First-principles data

YGe3 (Cmcm, orthorhombic) (ε_[010] = -2%, uniaxial) was studied in HSE06 hybrid DFT, where its atomic volume equals 20.3 Å^3/atom.
Al3N2As (P3m1, trigonal) was studied in DFT (PBEsol), where its atomic volume equals 13.8 Å^3/atom.
CaGaAlSe2S2 (P21, monoclinic) (+1.6% biaxial strain parallel to (010)) was studied in r2SCAN meta-GGA, where its atomic volume equals 25.1 Å^3/atom.
CdHg3Se3Te (R3m, rhombohedral) was studied in PET-MAD-S 1.6 (machine-learned potential), where its atomic volume equals 31.0 Å^3/atom.
AgIn5 (P4/mmm, tetragonal) was studied in DFT (PBEsol), where its atomic volume equals 23.7 Å^3/atom.
Within DFT (PBEsol), Pb4S2SeTe (Cm, monoclinic) is found to have an atomic volume of 34.3 Å^3/atom.
InGeGaTe3 (I4mm) (-1% biaxial strain in the (100) plane) was studied in DFT (PBEsol), where its atomic volume equals 26.6 Å^3/atom.
Within rVV10, Sr2TeI2 (P-3m1, trigonal) (+1% biaxial strain parallel to (0001)) is found to have an atomic volume of 42.5 Å^3/atom.
Within r2SCAN meta-GGA, CSn3 (P3m1, trigonal) is found to have an atomic volume of 23.4 Å^3/atom.
InSiS3 (C2/m, monoclinic) was studied in r2SCAN+D3(BJ), where its atomic volume equals 22.1 Å^3/atom.
LaPd2Ga3 (P6/mmm, hexagonal) was studied in LAK, where its atomic volume equals 19.4 Å^3/atom. Experimentally, LaPd2Ga3 (P6/mmm) has a volume of 18.29 Å³/atom (diffraction).
TiZr2S3Se3 (P3m1) was studied in DFT-LDA, where its atomic volume equals 20.9 Å^3/atom.
delta′-niobium(III) nitride (ε_[1-100] = -0.75%, uniaxial) was studied in CHGNet 0.3.0 (machine-learned potential), where its atomic volume equals 10.8 Å^3/atom. Measurements on unstrained NbN (P63/mmc) find a volume of 10.55 Å³/atom (diffraction).
SrOCl (C2/m, monoclinic) was studied in r2SCAN+D3(BJ) (remark: doubtful: it relaxed to a cell whose proportions differ from the given one's by over 8%), where its atomic volume equals 20.3 Å^3/atom.
Zn4SSe3 (P-43m) was studied in MS0, where its atomic volume equals 22.0 Å^3/atom.
Within r2SCAN+rVV10, ScZn3InO6 (R3m, rhombohedral) (at p = 4 GPa) is found to have an atomic volume of 12.0 Å^3/atom.
AlGa2P2Sb (Imm2, orthorhombic) was studied in HSE06 hybrid DFT, where its atomic volume equals 23.1 Å^3/atom.
diarsenic triselenide (C2/m, monoclinic) was studied in rev-vdW-DF2, where its atomic volume equals 23.8 Å^3/atom. In experiments on As2Se3 (C2/m), the volume is 23.13 Å³/atom (diffraction).
Cd2HgZn3S6 (P3m1, trigonal) was studied in Stillinger-Weber (force field), where its atomic volume equals 22.2 Å^3/atom.
Within r2SCAN meta-GGA, Ti2VPd (P42/mmc) is found to have an atomic volume of 15.1 Å^3/atom.
Within DFT (PBEsol), molybdenum monocarbide (P21/m, monoclinic) is found to have an atomic volume of 10.8 Å^3/atom.
AcLuS3 (Cmcm, orthorhombic) was studied in DFT (PBEsol), where its atomic volume equals 23.9 Å^3/atom.
Within r2SCAN+rVV10, SrSiO3 (Pm-3m) is found to have an atomic volume of 9.8 Å^3/atom. When SrSiO3 (C2/c) is measured, the volume is 14.92 Å³/atom (293 K, diffraction).
Within DFT (PBEsol), TaNiCo4 (F-43m, cubic) is found to have an atomic volume of 11.4 Å^3/atom.